formula  space group  case  observed  functional  result
HfTiZr2S8  C222  (100) in-plane biaxial strain of -1.5%  -  GFN1-xTB (tight binding)  directionally averaged hole effective mass (harmonic mean) 0.589 m₀; strain energy Es 1.799 meV per atom; ⟨σ∥⟩ (tension positive) -0.840 GPa
CuSbF2Br2  Pmn21  -  -  SevenNet-l3i5+D3(BJ) (machine-learned potential)  average volume per atom 19.7 A^3/atom
TiAl  P-3m1  -  -  GGA-PBEsol  in-plane ρλ product 8.371 10⁻¹⁶ Ω m²; ρ × λ parallel to the c axis 29.07 10⁻¹⁶ Ω m²
KCdCO3F  P-6m2  -  a = 5.132, c = 4.432 Å (293 K, diffraction)  GGA-PBE  crystallographic density Dx 3.720 g/cm^3; mean distance to the closest neighbouring atom 1.785 Å; lattice parameter a 5.137 Å; c 4.502 Å; average distance from the Cd site to its 8 nearest neighbors 2.494 Å
ordered Sc0.5Al0.5N  P-6m2  [1-100], [0001] shear strain component = +4.5%  -  B3LYP  calculated lowest direct band-gap energy E_dir 3.583 eV
Hf5C5O2  C2/m  -  -  SevenNet-0 (machine-learned potential)  average volume per atom 12.1 A^3/atom
calcite-type FeBO3  R-3c  -  -  BLYP  net magnetization 0.00 Bohr magnetons per atom
MnP-type NiSi  Pnma  at 10 GPa  NiSi (Pnma) at ambient pressure: band gap 0 eV (a metal, no gap)  TPSS  calculated band gap 0.00 eV